Within r2SCAN+D3(BJ), Mg2Zn3O5 (Imm2) (ε_biax = -2.25% in the (001) plane) is found to have an average electron effective mass of 0.28 m_0.

CsLuS2O8 (C2/m) (+1% biaxial strain in the (100) plane) was studied in PBE, where its average electron effective mass equals 0.54 m_0.

magnesium hafnate (MgHfO3) (C2/m) was studied in WC, where its average electron effective mass equals 0.41 m_0.

bismuth selenide (Bi2Se3) (Pnma) (at 6 gigapascals) was studied in PBEsol, where its average electron effective mass equals 0.27 m_0. As measured, Bi2Se3 (R-3m) at ambient pressure has an electron mass of 0.16 m_e (density-of-states, from transport, extrapolated to band edge).

Within LDA, GeSi3O8 (C2/m) is found to have an average electron effective mass of 0.48 m_0.

Within r2SCAN, Cu2ScAlO4 (C2/m) (+0.5% uniaxial strain along [010]) is found to have an average electron effective mass of 0.67 m_0.

Within PBEsol, Ge3Si3N8 (R3) (-2.4% uniaxial deformation along [0001]) is found to have an average electron effective mass of 0.39 m_0.

CdZnS2 (P-4m2) (at 4.5 gigapascals) was studied in r2SCAN, where its average electron effective mass equals 0.18 m_0.

Within PBE, SiWO5 (Pm) (ε_biax = +0.5% in the (001) plane) (remark: doubtful) is found to have an average electron effective mass of 2.58 m_0.

Within PBEsol, LaY5Ta2O14 (C2/m) is found to have an average electron effective mass of 1.87 m_0.

open-framework silicon (Si24) (+3% biaxial strain in (100), no Poisson relaxation) was studied in PBEsol, where its average electron effective mass equals 0.28 m_0. In experiments on unstrained Si (phase not stated), the electron mass is 0.19 m_e (smallest effective mass).

defect chalcopyrite cadmium gallium selenide (ε_biax = -2% in the (001) plane) was studied in LDA, where its average electron effective mass equals 0.12 m_0. As measured, unstrained CdGa2Se4 (I-4) has an electron mass of 0.14 m_e (single crystal, 13 K, analysis of measured exciton spectra).

InGaP2 (P3m1) (at 6 GPa) was studied in PBE, where its average electron effective mass equals 0.12 m_0. In the lab, InGaP2 (alloy, F-43m) shows an electron mass of 0.092 m_e (film, optically detected cyclotron resonance).

PbMg5S3Se3 (Cm) (at 2 gigapascals) was studied in MS2, where its average electron effective mass equals 0.91 m_0.

Within rev-vdW-DF2, InAlSeTe (P3m1) (ε_biax = +0.8% in the (0001) plane) is found to have an average electron effective mass of 0.11 m_0.

Within LDA, Sn4S5Se3 (R3m) (+1.6% biaxial strain in (0001), no Poisson relaxation) is found to have an average electron effective mass of 0.35 m_0.

Within PBE+D3(BJ), Mo2Se3Te (Pmm2) (ε_biax = -1.5% in the (010) plane) (remark: doubtful) is found to have an average electron effective mass of 0.71 m_0.

Within rev-vdW-DF2, WMoTe4 (P-6m2) (ε_biax = +1% in the (0001) plane) is found to have an average electron effective mass of 0.48 m_0.

An atomically thin sheet of WMoS2Te2 was studied in vdW-DF-cx, where its average electron effective mass equals 0.45 m_0.

defect chalcopyrite mercury thiogallate was studied in AM05, where its average electron effective mass equals 0.19 m_0.

Sn2HfTiO6 (Fm-3m) (at the lattice parameters of Pb2HfTiO6) was studied in r2SCAN, where its average electron effective mass equals 0.26 m_0.

Within GLLB-SC, BaSrHf2O6 (P4/mmm) (ε_biax = -1% in the (001) plane) is found to have an average electron effective mass of 0.56 m_0.

Within PBEsol, anatase hafnium oxide is found to have an average electron effective mass of 0.58 m_0.

Within AM05, cubic strontium titanate (Pm-3m) (at the lattice parameters of BaTiO3) is found to have an average electron effective mass of 0.56 m_0. In the lab, SrTiO3 (Pm-3m) shows an electron mass of 1.5 mₑ (a cyclotron mass, at a low temperature, by quantum oscillations, on electron-doped single crystals).